{"compound": "SrAlGe", "space_group": "P-6m2, no. 187", "method": "DFT (PBEsol)", "DOS within ~0.2 eV of E_F [states/eV per atom]": 0.408, "mean Fermi velocity ⟨v_F⟩ [10⁵ m/s]": 6.001}
{"compound": "Cd5Be3Te8", "space_group": "Cm, no. 8", "method": "DFT (PBE)", "atomic volume [Å3/atom]": 30.6}
{"compound": "omeiite (OsAs2)", "space_group": "Pnnm, no. 58", "method": "DFT (PBEsol)", "ρ_calc [g cm⁻³]": 11.16, "mean nearest-neighbour distance [Å]": 2.442, "unit-cell parameter a [Å]": 5.428, "lattice parameter b [Å]": 6.195, "lattice parameter c [Å]": 3.010, "average Os-site bond length (6 nearest neighbors) [Å]": 2.470, "experimental value": "density = 11.19 g/cm³ (marcasite, from X-ray cell), a = 5.412, b = 6.19, c = 3.013 Å (diffraction, on the paper's own axes)"}
{"compound": "GaN", "method": "SCAN", "atomic volume [Å3/atom]": 11.4, "experimental value": "volume = 11.52 Å³/atom (diffraction)"}
{"compound": "Mn2SSe", "space_group": "C2/m", "system": "+1.6% uniaxial strain along [001], other dimensions held", "method": "DFT (LDA)", "remark": "doubtful", "CBM effective mass [m_e]": 0.82}
{"compound": "ReMoS4", "system": "sheet, -0.8% uniaxial strain in its plane, at right angles to a shortest lattice vector", "method": "DFT (PBEsol)", "lateral strain ε_lat (in-plane) [%]": 0.136}
{"compound": "Na3CdNi2F9", "space_group": "P4/mmm, no. 123", "method": "PBE+U", "unit-cell parameter a [Å]": 4.167, "lattice parameter c [Å]": 12.46}
{"compound": "SiIn", "space_group": "F-43m", "method": "PET-OMAD-S (machine-learned potential)", "formation energy [eV/atom]": 0.49}